Computed values

Al₂PAs (R3̄m) by GFN1-xTB (tight binding) -> V/N 23.0 Å³ per atom
FeMnO3 (P21/m), at 12 GPa by MGGAC -> magnetization M 1.40 μ_B/atom
Co₂CuAl₄ (R3̄m) by r2SCAN -> crystallographic density Dx 5.313 g/cm^3, average nearest-neighbor distance 2.403 Å, lattice parameter along the a axis 4.048 Å, cell parameter along the c axis 19.12 Å, average nearest-neighbor distance at the 11-coordinate Co site 2.543 Å
Mg₂SnS₄ (I4̄2m) by PBEsol -> incompressibility 28 GPa
BaLa₂Fe (R3̄m) by vdW-DF-cx -> enthalpy of formation 0.22 eV atom⁻¹
Bi₂S₃O₁₀ (C2/c) by PBEsol -> calculated minimum vertical band gap 3.630 eV
Fe₃Ni (P2/m), +2% strain applied along the [100] axis by LDA (VWN) -> DOS near EF (about ±0.2 eV) 1.157 states/eV per atom, average Fermi velocity 2.514 10⁵ m/s, spin polarization around the Fermi energy -29.13 %, max. atomic spin moment ms 2.416 μ_B
CaMn₂O₃ (Cmmm) by r2SCAN+rVV10 -> DOS near EF (about ±0.2 eV) 0.252 states/eV per atom, spin polarization around the Fermi energy 13.68 %, max. atomic spin moment ms 3.376 μ_B
TaIrGe (P-43m) by vdW-DF-cx (remark: doubtful: it includes the strain energy of another functional's geometry) -> energy relative to the F4̄3m ordering 281.5 meV/atom
Sr2CoTaO6 (Fm-3m) by PBEsol -> calculated minimum vertical band gap 0.762 eV
TiNb₄Mo (F4̄3m), lattice fixed to that of TiV₄Mo by TPSS -> calculated band-gap energy 0.00 eV
Sr₂Mg₂ZnGa₃Si₄ (Cm) by HSE06 -> V/N 20.6 Å³ per atom
Zr₂WGe₂ (P4/mbm) by r2SCAN -> crystallographic density Dx 9.562 g/cm^3, average nearest-neighbor distance 2.623 Å, lattice parameter along the a axis 6.816 Å, cell parameter along the c axis 3.824 Å, average nearest-neighbor distance at the 9-coordinate Ge site 2.732 Å
ZnSiPSb (Cc) by PBEsol -> enthalpy of formation -0.10 eV atom⁻¹
Ba5BiAsO2 (Cm) by r2SCAN (remark: doubtful) -> hole conductivity effective mass (directional harmonic mean) 1.250 m_0
Ga₂Al₄P₅As (Cm) by mBJ (remark: doubtful) -> effective mass of electrons 0.38 m_0
tetragonal La₂CoO₄ (I4/mmm) by PET-OMat-S (machine-learned potential) -> lowest zone-center optical phonon frequency (negative if imaginary) 49.71 1/cm
Ba₂HgAs₂ (Cmc2₁), (001) biaxial strain, ε = -2.4% by PBEsol -> strain energy 8.543 meV/atom, ⟨σ∥⟩ (tension positive) -1.817 GPa
CsVCl₃ (P6₃/mmc) by vdW-DF2 (remark: doubtful: the run may have ended in a false, metastable or unconverged electronic or spin state) -> magnetization M 0.45 μ_B/atom
BiGaSO6 (P312) by HSE06 (remark: doubtful: two programs disagree under PBEsol) -> calculated band-gap energy 3.86 eV
ScInN2 (P3m1), -3.6% uniaxial strain along [0001] by PBEsol -> effective mass of electrons 0.17 m_0
Fe4Pt3Ni (Pmmm) by HSE06 -> calculated band-gap energy 0.00 eV
InGa₂Al₃As₆ (P3m1), -0.8% strain applied along the [112̄0] axis by DD-r2SCANH -> calculated minimum vertical band gap 1.401 eV
Ru₉Ir (P6̄m2) by BEEF-vdW -> calculated band-gap energy 0.00 eV
W₈Re (I4/mmm) by HSE12s -> DOS near EF (about ±0.2 eV) 0.442 states/eV per atom
Cs2CaZn2S4 (C2/m), -1% uniaxial strain along [010] by r2SCAN -> V/N 26.6 Å³ per atom
YScTi2V2Ir4 (C222), -4.5% biaxial strain in the (001) plane by PBEsol -> V/N 17.2 Å³ per atom
C₁₈H₁₀Cl₂O₂S₂ (P1̄), -1.2% strain applied along the [100] axis by HISS -> calculated band-gap energy 2.24 eV; vs experimental value: unstrained C18H10Cl2O2S2 (P-1): optical gap = 2.08 eV (295 K, optical spectroscopy)
MgIn₂SiN₄ (I4̄2m), (001) biaxial strain, ε = +0.8% by HSE12 -> calculated minimum vertical band gap 3.040 eV
HfGeSi₄N₈ (Pm) by MACE-MPA-0 (machine-learned potential) -> V/N 11.9 Å³ per atom
Ge₁₃SiC₂ (Cm), -3% strain applied along the [001] axis by r2SCAN -> strain energy 8.946 meV/atom, tension-positive uniaxial stress -4.985 GPa
Hf2Ti4NiSb (Pm) by PBEsol+DMFT -> maximum PM-phase persistent d-shell moment 0.200 μ_B, instantaneous d-shell moment (maximum over sites) 1.671 μ_B, quasiparticle mass renormalisation 1.184